crystal & symmetry & case & theory & remark & result & lab value \\
\hline
stannite-type silver zinc tin sulfide & - & - & DFT (LDA) & - & E − E(Pmn21) 6.94 meV per atom & - \\
Sn2SbNbO6 & Amm2 & on the lattice of Pb2SbNbO6 & PBE0 & - & calculated direct gap Eg,dir 3.248 eV & - \\
Sr5Hg4Al & #123 & - & DFT-PBEsol & - & average DOS within approximately ±0.2 eV of the Fermi level 0.622 states/eV per atom & - \\
YTaO4 & P-4m2 & - & MS2 & doubtful & me* 0.71 m_0 & - \\
B1 lanthanum monoselenide & - & - & SevenNet-l3i5 (machine-learned potential) & without LO-TO splitting & ω_max(Γ) 170 cm^-1 & - \\
vanadium monoselenide & #194 & constrained to the NiSe lattice & DFT-PBE & doubtful & magnetic moment 0.78 Bohr magnetons per atom & - \\
Nb2MoRu9 & #123 & - & PET-OMat-S (machine-learned potential) & without LO-TO splitting & ω_max(Γ) 198 cm^-1 & - \\
β-cristobalite silica & #122 & (001) biaxial strain, ε = +1% & HSE06@PBE & - & calculated direct gap Eg,dir 7.483 eV & unstrained SiO2 (P42/mnm): optical gap 8.75 eV (single crystal, 290 K, optical absorption threshold) \\
In2GaSb3 & Cm & - & DFT-PBEsol & - & volumetric mass density 5.652 g/cm^3; avg. NN distance rNN 2.724 Å; lattice constant a 23.44 Å; lattice parameter b 4.515 Å; c 7.825 Å; lattice angle β of the conventional cell 109.4 deg & - \\
Mg3Zn2S5 & I4/mmm & - & DFT (LDA) & - & calculated direct gap Eg,dir 1.346 eV & - \\
SnSi4C5 & #156 & (0001) biaxial strain, ε = +0.75% & vdW-DF-C09 & - & me* 0.33 m_0 & - \\
ZnSnN2 & R-3m & on the lattice of ZnGeN2 & DFT-PBEsol & - & compression modulus 368 GPa & - \\
rock-salt thallium iodide & - & - & PET-OMat-S (machine-learned potential) & - & compression modulus 14 GPa & TlI (Cmcm): bulk modulus 17.1 GPa \\
KTi2TaO6 & #99 & - & AM05 & not the ground state & calculated band gap 0.00 eV & - \\
GaAlP2 & #156 & ε_[1-100] = +2%, uniaxial & DFT-PBEsol & - & lattice constant a 3.904 Å; c 6.318 Å; volumetric mass density 3.201 g/cm^3; avg. NN distance rNN 2.368 Å; distance from gallium to the closest atom in its first coordination shell 2.369 Å; maximum first-shell bond length around gallium 2.385 Å & - \\
w-boron nitride & #186 & - & PBE+D3(BJ) & - & atomic volume 5.9 A^3/atom & BN (F-43m): volume 5.91 Å³/atom (diffraction) \\